Calculated properties

hexagonal Sc$_5$Ga$_3$ intermetallic (P6$_3$/mcm, no. 193) was studied in vdW-DF-cx, where its E$_{form}$ equals -0.56 eV per atom. When it is measured, the formation enthalpy is -475.2 kJ/mol (powder, 298 K, direct synthesis calorimetry).
Within MS2, Cs2CuCl4 (Pnma) is found to have a V/N of 33.5 Å3/atom. Experimentally, it has a volume of 32.85 Å³/atom (diffraction).
chalcopyrite lithium indium telluride (structure relaxed with r2SCAN+rVV10) was studied in r2SCAN0, where its calculated band gap equals 3.20 eV. Experiment gives it a band gap of 1.46 eV (chalcopyrite).
Within r2SCAN meta-GGA, yellow-phase cesium tin iodide (Pnma, no. 62) is found to have a V/N of 45.4 Å3/atom. Experiment gives CsSnI3 (Pnma) a volume of 43.59 Å³/atom (300 K, diffraction).
Within rev-vdW-DF2, rock-salt MnO (Fm-3m) is found to have a V/N of 10.6 Å3/atom. Measurements on it find a volume of 10.96 Å³/atom (diffraction).
NaCl-type ytterbium arsenide was studied in HSE06 hybrid DFT, where its μ$_{spin}$(Yb) equals 0.96 Bohr magnetons. As measured, it has an ordered moment of 0.82 μB (for Yb).
rutile titanium dioxide (P4$_2$/mnm, no. 136) was studied in r2SCAN+D4, where its compression modulus equals 238 GPa. Experimentally, TiO2 (P42/mnm) has a bulk modulus of 206 GPa (rutile).
CsCl-type MgLa was studied in revPBE, where its a equals 4.004 Å. In the lab, it shows a = 3.965 Å (CsCl type, 298 K).
cubic osmium ditelluride (Pa$\bar{3}$, no. 205) (at the r2SCAN geometry) was studied in HISS, where its calculated band gap equals 0.70 eV.
Within HSEsol, C15 Co$_2$Nb (Fd$\bar{3}$m, no. 227) is found to have a μ$_{spin}$(Nb) of 0.00 Bohr magnetons and a μ$_{spin}$(Co) of 1.91 Bohr magnetons.
orthorhombic CsCeCdSe$_3$ (cesium cerium cadmium selenide) (Cmcm, no. 63) was studied in HSE06 hybrid DFT, where its V/N equals 34.5 Å3/atom. Experiment gives it a volume of 32.91 Å³/atom (153 K, diffraction).
Within r2SCANh, lithium fluoride is found to have a calculated smallest valence-to-conduction band separation at the same k-point of 11.51 eV. As measured, it has a band gap of 14.2 eV.
Within DFT (PBE), monoclinic lithium metaborate is found to have an a of 5.683 Å, a unit cell dimension b of 4.394 Å, a lattice constant c of 6.706 Å and a lattice angle β of 109.18 °. Experimentally, it has a = 5.853, b = 4.346 Å (monoclinic, infinite BO2 chains, single crystal, P2_1/c setting, single-crystal XRD, on the paper's own axes).
Within optB86b-vdW, cubic diamond (carbon) is found to have a calculated band gap of 4.17 eV. As measured, it has a band gap of 5.5 eV (diamond, 300 K).
Within r2SCAN, corrected for spin-orbit coupling, rock salt lanthanum antimonide (Fm$\bar{3}$m, no. 225) is found to have a calculated band gap of 0.00 eV. In the lab, LaSb (Fm-3m) shows a band gap of 0 eV (NaCl type, a metal, no gap).
FeOCl (Pmmn) was studied in r2SCAN+D3, where its calculated band gap equals 1.29 eV. In the lab, it shows a band gap of 1.9 eV.
cubic calcium fluoride was studied in rVV10 (remark: without LO-TO splitting), where its ω$_{max}$(Γ) equals 323 1/cm. In the lab, it shows a highest zone-centre phonon of 320 cm⁻¹ (fluorite, Raman spectroscopy).
tetragonal La$_3$Si$_2$ (lanthanum silicide) (P4/mbm, no. 127) was studied in HSE06 hybrid DFT, where its V/N equals 28.2 Å3/atom.
tetragonal platinum manganese (P4/mmm, no. 123) was studied in vdW-DF2, where its a equals 2.912 Å and its lattice constant c equals 3.774 Å. Measurements on it find a = 2.827 Å (β1, primitive tetragonal, 50 at.% Pt, c/a = 1.298, X-ray diffraction).
Within DFT-LDA, orthorhombic CuGeO3 (Pmma) is found to have an E$_{form}$ of -1.41 eV per atom.
Within DFT (PBE), zinc blende copper(I) bromide is found to have a C$_{33}$ of 52.0 GPa, a C$_{44}$ of 18.2 GPa and a C$_{66}$ of 18.2 GPa. In the lab, it shows a C44 of 14.7 GPa.
Within r2SCAN+D4, RuO2 (Pa-3) is found to have an E$_{form}$ of -1.17 eV per atom. When RuO2 (P42/mnm) is measured, the formation enthalpy is -72 kcal/mol (298 K).
palmierite-type strontium phosphate was studied in RPBE, where its compression modulus equals 64 GPa. As measured, Sr3(PO4)2 (R-3m) has a bulk modulus of 89.5 GPa (powder, room-temperature synchrotron XRD in multianvil press to 20 GPa).
Within r2SCAN meta-GGA, orthorhombic PbFeO$_4$B (Pnma, no. 62) is found to have a rigidity modulus μ of the isotropic aggregate of 35.3 GPa, a polycrystalline elastic modulus E of 90.3 GPa, an isotropic Poisson ratio ν of 0.280, a C$_{11}$ of 60.3 GPa, a C$_{12}$ of 39.7 GPa and a C$_{13}$ of 68.0 GPa.